(C2H6OS)(CH2Cl2) (P-1): calculated and measured properties

### Volume
| source | value | notes |
|---|---|---|
| r2SCAN+rVV10 | 11.4 Å³/atom | calculated |
| experiment | 12.30 Å³/atom | 167 K, diffraction |